Compound & Space group & System & Theory & Remark & Result & experiment \\
\hline
Ni2Hf2GeSi3 & Pm & uniaxial [100] strain of -2% & PBE & - & mean atomic volume 16.3 Å3/atom & - \\
AlN & P63/mmc & P63/mmc before relaxation & rSCAN & - & E_f -0.85 eV per atom & AlN (P63mc): formation enthalpy -76.1 kcal/mol (298 K, dissociation pressure) \\
CuCsI3 & P63/mmc & - & PET-OMat-S (machine-learned potential) & - & mean atomic volume 38.8 Å3/atom & - \\
AsNbSe4 & Cmmm & cell parameters taken from SbNbSe4 & PBE & - & DOS(EF) 0.289 states/eV per atom & - \\
NbTaLi2O6 & Pmm2 & - & PBE & - & crystal density 5.000 g/cc; average nearest-neighbor distance 1.939 Å; unit-cell parameter a 3.941 Å; b-axis lattice constant 7.883 Å; c 4.102 Å; mean bond length between the Li site and its 12 nearest neighbours 2.708 Å & - \\
PdPt2Ni9 & P4/mmm & - & EAM (force field) & - & bulk elastic modulus 197 GPa & - \\
ScB3N4 & Cm & - & PBE & doubtful: it includes the strain energy of another functional's geometry & E_f -0.97 eV per atom & - \\
ZnB4Ge & Pmmm & at 6 GPa & LDA & - & mean atomic volume 8.9 Å3/atom & - \\
AlIn2P2Sb & I-4m2 & - & PBE & - & minimum optical phonon frequency ω_min at the Γ point (imaginary modes negative) 45.49 cm-1 & - \\
AlGaN2 & R3m & - & r2SCAN & - & E_f -1.16 eV per atom & - \\
MoWCd2O8 & P2 & uniaxial [001] strain of +2.4% & PBEsol & - & unit-cell parameter a 4.980 Å; b-axis lattice constant 5.836 Å; c 5.164 Å; crystal density 7.002 g/cc; average nearest-neighbor distance 1.900 Å; shortest Mo–neighbor distance in the first coordination shell 1.770 Å & - \\
Mn2SeTe & P-6m2 & +1.6% biaxial strain in the (0001) plane, other dimensions held & PBE & - & magnetic moment 0.00 μ_B/atom & - \\
TlCu2Se2 & I4/mmm & - & PBEsol & - & unit-cell parameter a 3.783 Å; c 14.10 Å; crystal density 8.055 g/cc; average nearest-neighbor distance 2.617 Å & a = 3.857, c = 14.041 Å (300 K, powder X-ray diffraction) \\
Nb4TaN5 & R-3m & at a pressure of 4 GPa & PBEsol & - & (V − V0)/V0 -1.152 % & - \\
WReS3Te & P3m1 & - & rev-vdW-DF2 & - & mean atomic volume 19.3 Å3/atom & - \\
WSiC2 & P63mc & uniaxial [11-20] strain of +1.5% & PBE & - & mean atomic volume 11.9 Å3/atom & - \\